## intermetallic HfPtIn5 (P4/mmm, #123)
GGA-PBEsol results
remark: without LO-TO splitting
highest Γ-point phonon frequency: 172 cm⁻¹

## yttrium silver selenide YAgSe2 (R-3m, #166)
SevenNet-0 (machine-learned potential) results
remark: without LO-TO splitting
highest Γ-point phonon frequency: 171 cm⁻¹

## Rb2NaNF6 (Fm-3m, #225)
r2SCAN+D3(BJ) results
remark: without LO-TO splitting
highest Γ-point phonon frequency: 475 cm⁻¹

## MnInAsSe (R3m)
GGA-PBEsol results
remark: not the ground state; without LO-TO splitting
highest Γ-point phonon frequency: 225 cm⁻¹

## wurtzite HgTe (P6_3mc, #186)
GGA-PBEsol results
remark: without LO-TO splitting
highest Γ-point phonon frequency: 136 cm⁻¹
experimental value: HgTe (zinc blende, F-43m): highest zone-centre phonon 116 cm⁻¹ (film, 1.5 K, resonant Raman scattering)

## ordered Cd1.5Zn0.5Ag (Cmmm, #65)
MACE-MPA-0 (machine-learned potential) results
remark: without LO-TO splitting
highest Γ-point phonon frequency: 127 cm⁻¹

## HfTiCSi (Pm, #6)
PET-OMAD-S (machine-learned potential) results
remark: without LO-TO splitting
highest Γ-point phonon frequency: 631 cm⁻¹

## strontium silver arsenide SrAgAs (P-6m2, #187)
PET-OMAD-S (machine-learned potential) results
remark: without LO-TO splitting
highest Γ-point phonon frequency: 190 cm⁻¹

## ordered Ba0.5Sr0.5O2 (C2/m, #12)
SevenNet-0 (machine-learned potential) results
remark: without LO-TO splitting
highest Γ-point phonon frequency: 894 cm⁻¹

## intermetallic Ru7Mn3 (P3m1, #156)
PET-OMat-S (machine-learned potential) results
remark: without LO-TO splitting
highest Γ-point phonon frequency: 281 cm⁻¹

## lithium mercury thallium telluride LiHg2TlTe4 (I-42m, #121)
SevenNet-0+D3(BJ) (machine-learned potential) results
remark: without LO-TO splitting
highest Γ-point phonon frequency: 310 cm⁻¹

## C16H6Cl2N4 (P2_1/c, #14), at 4 gigapascals
HSE06+D3(BJ) results
remark: without LO-TO splitting
highest Γ-point phonon frequency: 3266 cm⁻¹